Formula & Space group & Case & measured & Method & Remark & Volume [Å³/atom] \\
\hline
InNb$_2$O$_6$ & C2/m & at 16 GPa & - & SevenNet-0 (machine-learned potential) & - & 12 \\
Au$_9$MnTa$_2$ & P4/mmm & - & - & optPBE-vdW & - & 18 \\
PdFeCaGe$_2$ & I-4m2 & - & - & PET-OMat-S (machine-learned potential) & not the ground state & 18 \\
NiCoSi & Pnma & - & - & PBEsol & - & 10 \\
CuPdCo & Imm2 & - & - & PBEsol & - & 12 \\
AlGa$_3$O$_6$ & Cmc2$_1$ & - & - & PBEsol & - & 10 \\
L12 Pt$_3$Fe & - & -1.6% biaxial strain in the (001) plane & unstrained Pt3Fe (Pm-3m): volume 14.42 Å³/atom (diffraction) & PBEsol & not the ground state & 14 \\
LaSF & P4/nmm & - & volume 18.96 Å³/atom (diffraction) & LDA & - & 18 \\
Nb$_9$Ta$_2$ & C2/m & - & - & PBEsol & - & 17 \\
AlTlRh$_4$Sc$_2$ & P4/mmm & - & - & HSE06 & - & 16 \\
fcc Ar & Fm-3m & - & - & rVV10 & - & 34 \\
GaNaO$_2$ & P6$_3$/mmc & - & GaNaO2 (Pna21): volume 13.12 Å³/atom (diffraction) & r2SCAN & - & 12 \\
TaRbBr$_6$ & R-3m & - & - & PBEsol & - & 34 \\
Cu$_3$Pt$_2$Ir & Pmmm & - & - & SevenNet-l3i5 (machine-learned potential) & - & 14 \\
AlIn$_4$Ti$_5$ & P4/mmm & - & - & r2SCAN & - & 18 \\
B2 PdAl & Pm-3m & +0.8% biaxial strain in the (001) plane & - & optB88-vdW & doubtful: the k-mesh, or the interpolation on it, may be too coarse & 15 \\